DFT results

alpha-VIr [Cmmm, no. 65], uniaxially strained by -1.5% along [100] | HSEsol | V/N 13.1 Å^3/atom; vs measured: unstrained VIr (Cmmm): volume 13.67 Å³/atom (diffraction)
AgIn2NiBiSb [C2, no. 5], P = 8 GPa | MACE-MPA-0 (machine-learned potential) | V/N 20.5 Å^3/atom
SrLa2TiO6 [C2/m, no. 12] | MACE-MPA-0+D3(BJ) (machine-learned potential) | V/N 14.5 Å^3/atom
LiAg3ZrSe4 [P-43m] | r²SCAN+SOC | V/N 26.4 Å^3/atom
CMn2 [P-3m1, no. 164] | r²SCAN | V/N 10.4 Å^3/atom
LuAl [Pm-3m, no. 221], uniaxially strained by +1.6% along [001] | r²SCAN+SOC | V/N 21.3 Å^3/atom
TiSi3C4 [P-4m2, no. 115] | GFN1-xTB (tight binding) | V/N 11.3 Å^3/atom
In4P2AsSb [P-42m] | PBEsol | V/N 28.3 Å^3/atom
RbK2P [Fm-3m] | vdW-DF3-opt1 | V/N 30.6 Å^3/atom
Mo3SSe3Te2 [P3m1, no. 156] | rVV10 | V/N 22.5 Å^3/atom
CaMg2P2O8 [P-3] | AM05 | V/N 13.5 Å^3/atom
HfNbVN3 [P312] | r²SCAN+rVV10 | V/N 10.7 Å^3/atom